First-principles data

crystal; space group; system; experiment; functional; result
smithsonite (zinc carbonate); -; temperature: 300; thermal conductivity = 3.47 W/(m K) (polycrystal, 308 K, Birch-type apparatus on machined disks); HSE; HSE06 κph(300 K) along the crystallographic c axis from the Peierls–Boltzmann equation 4.33 W m⁻¹ K⁻¹
cubic magnesium silicide (111); -; -; -; r²SCAN; specific surface energy 0.67 J/m2
Cu₃FeS₄ (copper iron sulfide); I-42m; -; -; r²SCAN; enthalpy of formation -0.41 eV atom⁻¹
ZnBeTe2; I-42d; carriers: electrons; -; PBEsol, with the gap widened to HSE06's; "high-frequency dielectric constant with the band gap corrected to the HSE06 value 7.3; total (electronic + ionic) dielectric constant with the gap shifted to that of HSE06 9.3"